First-principles data

At the r²SCAN level, the (100) surface of Na2TlPO4 (I-42m) (14.1 Å film) shows an ionisation energy of 5.91 eV.
According to r²SCAN+SOC, the (001) surface of SrLa5In6 (Immm) (8.3 Å film) has a work function φ of 3.33 eV.
At the r²SCAN level, the (110) facet of Ni-In-Al compound Ni$_{3}$InAl$_{2}$ (P4/mmm) (8.3 Å thick film) shows an average nearest-neighbor distance of 2.447 Å, a slab thickness between the outermost nuclei of 6.811 Å and a minimum nearest-neighbour distance of 2.352 Å.
According to r²SCAN, N at the C position (site 4 of 8) in Ta$_{4}$MoSi$_{3}$C$_{8}$ (P3m1) (1 in every 24 substituted) has a unit cell dimension a of 3.217 Å, a c of 22.36 Å, an avg. dopant–NN distance (4 neighbors) of 1.994 Å and a volume change per atom of -0.313 %.
According to MACE-MPA-0 (machine-learned potential), Pb at the Ga position in Ti$_{3}$Ga$_{2}$O (titanium gallium oxide) (P4$_{1}$32) (1 in every 8 substituted) has an energy of substitution of 2.11 eV.
At the MS1 level, Ta$_{3}$TiV$_{4}$Si$_{4}$ (tantalum titanium vanadium silicide) (I4mm) (remark: doubtful: it includes the strain energy of another functional's geometry) shows an enthalpy of formation of -0.56 eV per atom.
At the HSE06 level, the (100) facet of Sr-Mg-Zn compound SrMg$_{2}$Zn$_{2}$ (I4/mmm) (6.6 Å thick film) shows a density of states within about 0.2 eV of the Fermi energy of 0.536 states/eV per atom.
According to r²SCAN, the (010) facet of La-Bi compound La$_{3}$Bi$_{7}$ (Cmmm) (13.1 Å thick film) has an average nearest-neighbor distance of 3.406 Å, a slab thickness between the outermost nuclei of 10.75 Å and a minimum nearest-neighbour distance of 3.361 Å.
At the r²SCAN level, Ga at the Ge position in HfRh$_{6}$Ge$_{3}$P (P$\bar{6}$m2) (1 in every 9 substituted) shows a unit cell dimension a of 7.033 Å, a c of 3.756 Å, an avg. dopant–NN distance (6 neighbors) of 2.500 Å and a volume change per atom of -0.034 %.
At the SevenNet-0 (machine-learned potential) level, layered alpha-LiAlO$_{2}$ shows a volume of 8.3 Å³/atom. In the lab, LiAlO2 (P41212) shows a volume of 10.43 Å³/atom (345 K, diffraction).
At the r²SCAN level, In at the Bi position in Y$_{2}$BiO$_{2}$ (yttrium bismuth oxide) (I4/mmm) (1 in every 5 substituted) shows a unit cell dimension a of 3.848 Å, a c of 13.75 Å, an avg. dopant–NN distance (20 neighbors) of 3.774 Å and a volume change per atom of 0.903 %.
According to MACE-MPA-0 (machine-learned potential), the V-W compound V$_{3}$W$_{5}$ (P4/mmm) has a compression modulus of 308 GPa.